Calculated properties

| Compound | Space group | System | experiment | Functional | Remark | Result |
|---|---|---|---|---|---|---|
| KNa$_{2}$AuO$_{2}$ | Pnnm | V$_\text{K}^{0}$, 24 atoms per supercell | - | r²SCAN | doubtful | net spin moment of the cell 1 μB |
| YSc2N3 | Immm | (010) surface, 6.9 Å film | - | GGA-PBEsol | - | ionization potential 3.36 eV |
| WSBr | F-43m | Nb substituting for W, 1 in 8 | - | BLYP | doubtful: it includes the strain energy of another functional's geometry | substitution energy -1.35 eV |
| beta-gallium oxide(100) surface | C2/m | 6.0-Å-thick slab | electron affinity = 4 eV (single crystal, (100) face, photoemission spectroscopy) | PBE+D3 | - | electron affinity 4.78 eV |
| PtNiCuAl$_{2}$(11$\bar{2}$0) surface | P3m1 | 6.1-Å-thick slab | - | GGA-PBEsol | - | density of states within about 0.2 eV of the Fermi level 0.454 states/eV per atom |
| CrMnB$_{2}$ | Amm2 | Mn$_\text{Cr}^{0}$, 24-atom supercell, elemental reference states | - | PET-OMat-S (machine-learned potential) | - | formation energy -0.02 eV |
| NbNO | I41md | (110) surface, 5.6 Å film | - | GGA-PBEsol | - | electron affinity 4.53 eV |
| tungsten digermanide (WGe$_{2}$) | I4/mmm | Ta$_\text{W}$, Ta doping level: 20% | - | GGA-PBE | - | lattice constant a 3.355 Å; lattice constant c 8.327 Å; mean distance from the doped site to its 10 nearest neighbours 2.759 Å; change in volume per atom 1.271 % |
| Ti$_{2}$InN$_{3}$(10$\bar{1}$0) surface | P$\bar{3}$m1 | 10.6-Å-thick slab | - | GGA-PBE | doubtful: it includes the strain energy of another functional's geometry | surface energy 1.12 J/m2 |
| bismuth bromide (BiBr$_{3}$) | P$\bar{3}$1m | 2D form, N = 2 layers | - | rSCAN | - | electron affinity 4.30 eV |
| Ga4B2P5Sb | P3m1 | Hg substituting for Ga (site 2 of 4), 1 in 16 | - | r²SCAN | - | density of states within about 0.4 eV of the Fermi level 0.079 states/eV per atom |
| rutile-type ruthenium dioxide | - | - | density = 6970 kg/m³ (tetragonal, 298 K), a = 4.52, c = 3.12 Å (C4 (rutile) type) | GGA-PBEsol | - | density 7.160 g/cm³; lattice constant a 4.466 Å; lattice constant c 3.094 Å; mean distance from Ru to its 6 nearest neighbours 1.960 Å |